DFT results

Ni2Co5CuAl8 in Amm2 | r2SCAN meta-GGA | magnetic moment: 0.24 μB/atom
Heusler Pd2SnTm | r2SCAN meta-GGA | volume: 19.0 Å³/atom [experiment: volume 19.14 Å³/atom (diffraction)]
tetragonal Ga3LaZn in I4mm, tetragonal, neutral zinc self-interstitial (Zn(i)), 25-atom simulation cell, with respect to the elemental phases | PET-MAD-S 1.6 (machine-learned potential) | formation energy: 2.48 eV
monoclinic Ag2In2S3Te in C2, monoclinic | BEEF-vdW (remark: doubtful: it includes the strain energy of another functional's geometry) | formation energy: -0.40 eV/atom
BiInSn, (100) thin film, ≈9-Å-thick layer | r2SCAN meta-GGA | work function: 4.03 eV
tetragonal Pd5Zr3 in P4/mmm, tetragonal, neutral antisite zirconium on the palladium sublattice (Zr(Pd)) (site 2 of 3), zirconium-rich, 32 atoms/cell | MACE-MPA-0 (machine-learned potential) | formation energy: 0.44 eV
monoclinic Bi2Ge2O7 in C2/m, monoclinic | HSE12 | calculated band gap: 3.50 eV
(010) monoclinic Ga2SSe2 surface in Cm, monoclinic, film 11.3 angstroms in thickness | r2SCAN meta-GGA | electron affinity: 4.05 eV
orthorhombic Cd2Cs3RbSn2Te8 in P222, orthorhombic | optB86b-vdW (remark: doubtful: it includes the strain energy of another functional's geometry) | energy of mixing from Rb2CdSnTe4 and Cs2CdSnTe4 in the I-42m structure: 1.829 meV/atom
triclinic Cu5Ga6ScSi in P1, triclinic, two widely spaced dopants | DFT-LDA | density of states within about 0.4 eV of the Fermi level: 0.276 states/eV per atom
rhombohedral Co3Fe4Mn in R-3m, rhombohedral, neutral missing manganese atom (v(Mn)), 32-atom simulation cell, with respect to the elemental phases | GGA-PBEsol | formation energy: 2.26 eV
(11-20) rhombohedral Pb4S4SnTe surface in R3m, rhombohedral, film 4.2 angstroms in thickness | DFT-LDA | ionization potential: 4.68 eV